Calculations on Co3 Ge2 Si1 Ti3 in P-6 with SevenNet-0 (machine-learned potential) yield a lowest zone-center optical phonon frequency (negative if imaginary) of 90.37 cm⁻¹.
Calculations on InP (indium phosphide) (-1% biaxial strain parallel to (001)) with SCAN yield a V/N of 25 A^3/atom. Experiment gives unstrained InP (F-43m) a volume of 25.41 Å³/atom (diffraction).
Calculations on VO (vanadium monoxide) in I4/mmm (P = 4 GPa) with DFT-PBE yield a D(E) averaged from about 0.4 eV below to about 0.4 eV above EF of 0.569 states/eV per atom and a largest local spin magnetic moment μ_spin of 1.704 Bohr magnetons.
With DFT-PBE, we obtain for Heusler FeCo2Ge in Fm-3m a V/N of 12 A^3/atom.
Calculations on Hf1 N2 Ti1 in P-6m2 with CHGNet 0.3.0 (machine-learned potential) yield a V/N of 11 A^3/atom.
With DFT (LDA), we obtain for a nanosheet of S1 Se3 Sn1 Ti1 (uniaxial ε = +2% along the shortest lattice translation) a lowest zone-center optical phonon frequency (negative if imaginary) of 58.67 cm⁻¹.
With revPBE, we obtain for La4Ni3O8 in I4/mmm (+1% biaxial strain in the (001) plane) a degree of spin polarisation around EF of -51.83 % and a largest local spin magnetic moment μ_spin of 0.623 Bohr magnetons.
With DFT-PBEsol, we obtain for a nanosheet of As2S3 (arsenic(III) sulfide) an electron affinity χ of 3.8 eV.
With GLLB-SC, we obtain for β-silicon nitride a calculated Eg (direct) of 7.276 eV. Experiment gives Si3N4 (c (cubic), Fd-3m) a band gap of 4.8 eV.
With DFT-PBE, we obtain for a sheet of HfPtS4 an avg. NN distance rNN of 2.451 Å, a thickness d from the bottommost to the topmost atom of 2.940 Å, a cell length a of 3.613 Å, a lattice constant b of 5.973 Å and a mean Hf-site bond distance (CN = 6) of 2.551 Å.
Calculations on Cl1 H1 Li2 S1 in Imma with DFT-PBEsol yield an incompressibility of 14 GPa.
Calculations on Ge1 Sn1 Te4 in Cmmm with HSE03 yield a calculated band gap Eg of 0.0 eV.
Calculations on YCl (yttrium monochloride) in R-3m with r²SCAN+D3(BJ) yield a V/N of 28 A^3/atom.
With GFN1-xTB (tight binding), we obtain for N5 Nb1 Ti4 in R-3m (remark: without LO-TO splitting) a highest-frequency Γ mode without LO–TO splitting of 473 cm⁻¹.
Calculations on Ga3 In1 S1 Se3 in P3m1 with PET-OMAD-S+D3(BJ) (machine-learned potential) yield a V/N of 23 A^3/atom.
Calculations on Hg1 Pb6 S8 Zn1 in P2/m with HSE06@PBE yield a calculated Eg (direct) of 1.546 eV.
With MACE-MPA-0 (machine-learned potential), we obtain for HfTiO4 (hafnium titanate) in C2/m (C2/m configuration, 75% heteroatomic pairs) an energy difference ΔE with respect to the C2/m arrangement having 25% dissimilar-atom pairs of -7.872 meV per atom.
With DFT-PBE, we obtain for zinc-blende ZnS a static dielectric constant κ of 9. When it is measured, the static permittivity is 7.9 (sphalerite, at radio frequency).
With DFT-PBEsol, we obtain for Ge1 N8 Si2 Sn3 in Imm2 (-2.4% biaxial strain parallel to (010)) a direction-averaged hole mass mh (harmonic mean) of 0.796 m_e, a total energy per atom referenced to zero strain of 19.98 meV per atom and an average in-plane stress (σxx + σyy)/2 (tensile > 0) of -12.11 GPa.
With WC, we obtain for Cd4HgS5 in Imm2 (remark: doubtful: it includes the strain energy of another functional's geometry) a formation energy per atom of -0.5 eV per atom.
With PBE+D3(BJ), we obtain for S7 Se1 V1 W3 in P3m1 (+1% biaxial strain parallel to (0001)) a V/N of 18 A^3/atom.
With DFT (LDA), we obtain for 2H-MoTe2 in P63/mmc (+2% biaxial strain in the (0001) plane, other dimensions held) a total energy per atom referenced to zero strain of 10.30 meV per atom and an average in-plane stress (σxx + σyy)/2 (tensile > 0) of 3.199 GPa.
Calculations on Fe2 O1 Se1 in I-4m2 with DFT (LDA) (remark: not the ground state; doubtful) yield a V/N of 12 A^3/atom.
With vdW-DF2, we obtain for Cd2 F6 K1 Rb1 in Fm-3m a polycrystalline shear modulus in the Voigt-Reuss-Hill approximation of 23.70 GPa, a modulus of elasticity (Hill average) of 62.53 GPa, a C11 of 109.0 GPa, a C12 of 31.95 GPa and a C44 of 16.94 GPa.